Simulation summary

orthorhombic CrWSc (Imma) was studied in DFT-PBEsol, where its DOS within ~0.2 eV of EF equals 1.247 states/eV per atom.

Within DFT (r2SCAN), orthorhombic IrSrO3 (Imma) is found to have an enthalpy of formation of -1.8 eV/atom.

Within r2SCAN+D3(BJ), trigonal Sn3SSe3Te2 (P3m1) is found to have a mean atomic volume of 28 Å3/atom.

Within hybrid DFT (HSE06), trigonal Ga2B2N3As (P3m1) (pressure: 4 GPa) is found to have a computed band gap of 0.0 eV.

Within PET-OMAD-S (machine-learned potential), tetragonal Al4V2Sc (I4/mmm) (pressure: 8 GPa) is found to have a mean atomic volume of 15 Å3/atom.

Within DFT (r2SCAN), rhombohedral Zn4AgLi3Pd4Ba4 (R3m) is found to have an enthalpy of formation of -0.4 eV/atom.

rhombohedral CuAuBr6 (R-3) was studied in DFT (r2SCAN), where its mean atomic volume equals 27 Å3/atom.

monoclinic AlNiLa (C2/m) was studied in DFT (r2SCAN), where its DOS within ~0.2 eV of EF equals 0.455 states/eV per atom.

tetragonal carbon dioxide (P4_2/mnm) (pressure: 4 GPa) was studied in r2SCAN+rVV10, where its compression modulus equals 36 GPa. In the lab, CO2 (Pa-3) at ambient pressure shows a bulk modulus of 8 GPa (from measured speeds of sound).

Within r2SCAN+SOC, MgPt5Pd2 (I4/mmm) is found to have a computed band gap of 0.0 eV.

orthorhombic lead metagermanate (Pmmn) was studied in SCAN (remark: doubtful: it includes the strain energy of another functional's geometry), where its enthalpy of formation equals -1.3 eV/atom.

tetragonal Ir3Si (I4/mcm) (-3% biaxial strain parallel to (110)) was studied in PET-MAD-S 1.6 (machine-learned potential), where its E_strain equals 43.30 meV per atom and its ⟨σ∥⟩ (tension positive) equals -17.34 GPa.